Compound; Symmetry; System; Theory; Remark; Volume per atom [Å³ per atom]; experiment
Ti4PbSiN2; P-6m2; -; PET-OMat-S (machine-learned potential); -; 13.8; -
Mg6MnO8; Fm-3m; -0.5% uniaxial strain along [001]; PET-OMat-S (machine-learned potential); -; 10.1; -
CoSb2-type IrN2; -; uniaxial [010] strain of -0.5%; DFT (PBEsol); -; 9.1; -
TiNbAs; P4/nmm; -; optB88-vdW; -; 16.8; -
YSi3; Pm-3m; -; HSE06 hybrid DFT; -; 17.5; -
RbLiZnTe2; I-4m2; -; DFT-LDA; -; 26.9; -
Ti4VGe3; I4/mcm; -; DFT (PBEsol); -; 15.0; -
GeBrF3; Cmc21; at 3 GPa; r2SCAN+D3(BJ); -; 16.8; -
GeClBr; C2/m; -; rev-vdW-DF2; -; 28.2; -
CsRbAgBi; Amm2; -; HSE06 hybrid DFT; -; 43.2; -
Cu2GeSTe2; Imm2; -; DFT (PBEsol); -; 23.2; -
LuLi4; I4/m; -; HSE03; -; 22.1; -
L12 FePt3; -; uniaxial [111] strain of +1.6%; MEAM (force field); not the ground state; 14.3; unstrained FePt3 (Pm-3m): volume = 14.42 Å³/atom (diffraction)
V2Re7; P-3m1; -; HSE06 hybrid DFT; -; 14.3; -
La2Al2Pb3Ge; P3m1; uniaxial [11-20] strain of -0.8%; DFT (PBEsol); -; 27.5; -
Fe3Ni5; R-3m; biaxial ε∥ = +0.8%, (0001) plane; PET-OMat-S (machine-learned potential); -; 11.2; -